First-principles data

Q: What does HSE06+D3 give for SeP2O6F2 (No. 147)?
A: The computed smallest direct gap is 5.291 eV.

Task: estimate the r²SCAN result for TiCaF6 (No. 225) (uniaxial [110] strain of +2%).
Answer: computed smallest direct gap 5.369 eV

Q: What does HSE06 give for V2PbO6 (No. 162)?
A: The computed smallest direct gap is 1.855 eV and the hole mass (harmonic mean over directions) is 0.592 m_e.
In the lab, V2PbO6 (Pnma) shows a band gap of 2.6 eV.

Task: estimate the LDA result for vacancy-ordered double perovskite Cs2TeI6.
Answer: computed smallest direct gap 1.559 eV

Q: What does AM05 give for CuYSe2 (No. 62)?
A: The computed smallest direct gap is 1.317 eV.

Task: estimate the HSE06 result for PdBaO3 (No. 186) (uniaxial [11-20] strain of -1.2%).
Answer: computed smallest direct gap 3.526 eV

Task: estimate the r²SCAN result for β-Zn2P2O7 (C2/m).
Answer: computed smallest direct gap 5.134 eV

Task: estimate the DD-r2SCANH result for Zn2CdMg2Te5 (No. 44).
Answer: computed smallest direct gap 2.712 eV